Calculated properties

crystal  space group  system  theory  remark  result  measured
PbC2O4  C2/c  -  OFR2  -  calculated minimum direct band gap 2.911 eV  -
SnInTi4C2  P-6m2  -  HSE06  without LO-TO splitting  highest phonon wavenumber at q = 0 (without LO–TO splitting) 638 cm⁻¹  -
In2BNP2  Cm  -  SevenNet-l3i5 (machine-learned potential)  without LO-TO splitting  highest phonon wavenumber at q = 0 (without LO–TO splitting) 866 cm⁻¹  -
HfGaAlMgO6  R3  -  r2SCAN  -  arithmetic mean of the Voigt and Reuss shear moduli 98.95 GPa; isotropic Young's modulus in the Voigt–Reuss–Hill (VRH) scheme 254.6 GPa; C11 376.8 GPa; C12 167.1 GPa; C13 109.1 GPa  -
Cu3Au2Ca2  C2/m  +2.4% [001] uniaxial strain, lateral dimensions fixed  BEEF-vdW  -  electronic DOS in a window of about ±0.2 eV centered on the Fermi energy 0.317 states/eV per atom  -
Si7Ge5  Cm  -  PBEsol  -  electronic DOS in a window of about ±0.4 eV centered on the Fermi energy 0.346 states/eV per atom  -
Ni3Sn  P63/mmc  -  OFR2  -  cell volume per atom 12.4 Å³ per atom  volume = 12.89 Å³/atom (diffraction)
NbMn2CoO6  P1  -  PBEsol  -  cell volume per atom 10.4 Å³ per atom  -
CoRb2F4  I4/mmm  antiferromagnetic order between adjacent (101) planes  HSE06  -  calculated VBM–CBM gap 4.35 eV  -
XeF4  I4/m  -  HSE06+D3  -  calculated minimum direct band gap 5.395 eV  -
SrPtCl6  R-3m  -  PBEsol  doubtful  electron effective mass m* 0.40 m₀  -
ordered GaTe0.625Se0.375  Pm  Pm ordering, 47% unlike pairs  PET-OMat-S+D3(BJ) (machine-learned potential)  -  ΔE_f -0.39 eV/atom  -
NbTaVN3  P3m1  -  r2SCAN  -  electronic DOS in a window of about ±0.2 eV centered on the Fermi energy 0.589 states/eV per atom  -
OsS2Br12  C2/m  -  rVV10  -  ΔE_f -0.38 eV/atom  -
Se2Br  C2/m  using the Se2Cl cell parameters  SevenNet-l3i5+D3(BJ) (machine-learned potential)  -  B_0 64 GPa  -
BiNaK2  P63/mmc  -  r2SCAN+D4  -  directionally averaged hole effective mass (harmonic mean) 0.618 m₀  -
Cu2MnHfS4  I-42m  -  PET-OMat-S (machine-learned potential)  -  cell volume per atom 20.3 Å³ per atom  -
InLaSe3  R3m  -  PET-OMAD-S+D3(BJ) (machine-learned potential)  -  cell volume per atom 28.7 Å³ per atom  -
CuLa2P2O  C2/m  (001) plane strained biaxially by -0.5%  PBEsol  -  electronic DOS in a window of about ±0.4 eV centered on the Fermi energy 0.132 states/eV per atom; strain-induced change in total energy 0.721 meV/atom; mean in-plane stress σ_∥ (positive = tensile) -1.067 GPa  -
C10H6Cl2N2S2  P-1  -  HSE06+D3  doubtful  directionally averaged hole effective mass (harmonic mean) 7.107 m₀  -
Zr2Y2O7  C2/m  -  HSE06  -  cell volume per atom 16.3 Å³ per atom  -
CoCu6  R-3  -  r2SCAN  -  electronic DOS in a window of about ±0.2 eV centered on the Fermi energy 0.394 states/eV per atom; spin polarization near E_F -23.15 %; arithmetic mean of the Voigt and Reuss shear moduli 61.29 GPa; isotropic Young's modulus in the Voigt–Reuss–Hill (VRH) scheme 162.9 GPa; C11 260.7 GPa; C12 113.2 GPa  -
PtS2  R-3m  -  r2SCAN+D3(BJ)  -  calculated VBM–CBM gap 1.46 eV  PtS2 (P-3m1): band gap = 0.95 eV (layer-type structure)
SnLa2Cl2  R-3m  -  rVV10  -  ΔE_f -1.72 eV/atom  -
C7H7N5O2S  P-1  P = 6 GPa  rVV10  -  cell volume per atom 8.5 Å³ per atom  C7H7N5O2S (P-1) at ambient pressure: volume = 10.99 Å³/atom (296 K, diffraction)
CrCs2Br6  Fm-3m  -  r2SCAN  -  electronic DOS in a window of about ±0.2 eV centered on the Fermi energy 1.615 states/eV per atom; spin polarization near E_F 49.89 %; largest single-site spin moment (m_max) 2.901 μ_B  -
ScYC3N6  Cm  -  PBEsol  -  calculated VBM–CBM gap 2.00 eV  -
ZnPdLa  Pnma  +1% [001] uniaxial strain  HSE06  -  calculated VBM–CBM gap 0.00 eV  -
NbVO4  Pmn21  -  TM  doubtful: it includes the strain energy of another functional's geometry  ΔE_f -2.48 eV/atom  -
SnTe  -  sheet  r2SCAN  -  IP 4.18 eV  -
TiSnAg2Te4  Fmm2  -  vdW-DF2  -  ΔE_f -0.27 eV/atom  -
hexagonal La2O3  P-3m1  +3% shear strain between [1-100] and [0001]  PBEsol+D3(BJ)  -  calculated minimum direct band gap 3.858 eV  La2O3 (C-form, Ia-3): optical gap = 5.6 eV (film, onset of strong absorption, UV absorption edge)